Calculated properties

CdSe3TeZn3 (space group Pmm2) / PBEsol / transverse speed of sound in a polycrystal 2.045 km/s / elastic Debye temperature 233.0 K
As6CuPdZr4 (space group I-42m) / BEEF-vdW / density of states within about 0.4 eV of the Fermi level 0.437 states/eV per atom
4H-SiC (space group P63mc), -1.2% biaxial strain in the (0001) plane / r2SCAN / calculated band gap 2.52 eV [lab value: unstrained SiC (4H, P63mc): band gap 3.27 eV]
Hf2PdPt (space group P4/mmm) / PET-MAD-S 1.6 (machine-learned potential) (remark: doubtful: it relaxed to a cell whose proportions differ from the given one's by over 8%) / shear modulus (Hill average) 25.53 GPa / Young's modulus (Hill average) 72.41 GPa / Poisson's ratio (Hill average) 0.418 / longitudinal speed of sound in a polycrystal 3.470 km/s / transverse speed of sound in a polycrystal 1.299 km/s / elastic Debye temperature 167.3 K
zinc-blende GaAs (space group F-43m) / PBEsol / volume 22.7 Å³ per atom [lab value: volume 22.59 Å³/atom (diffraction)]
AgGeS4Sc (space group I-4) / PBEsol / bulk modulus 29 GPa
AgCa2Mg3 (space group R-3m) / r2SCAN / density 2.773 g/cm³ / mean distance to the nearest neighbour 3.180 Å / lattice constant a 6.065 Å / lattice constant c 14.72 Å / mean distance from the Ag site to its 6 nearest neighbours 3.013 Å
O3SiZn (space group Amm2) / revTPSS / formation energy -2.16 eV per atom [lab value: O3SiZn (phase not stated): formation enthalpy -1260 kJ/mol (298 K)]
Hg3MgTe4 (space group P-4m2) / HSE06 / calculated smallest direct gap 0.595 eV
H3I3S3TiZr2 (space group Cm) / rVV10 / calculated band gap 1.10 eV
Ga2Se2Te (space group I41md), uniaxially strained by +0.5% along [001] / r2SCAN-L / volume 29.2 Å³ per atom [lab value: unstrained Ga2Se2Te (I41md): volume 28.26 Å³/atom (diffraction)]
Cu2In2S3Te (space group C2) / PET-MAD-S 1.6+D3(BJ) (machine-learned potential) / formation energy -0.58 eV per atom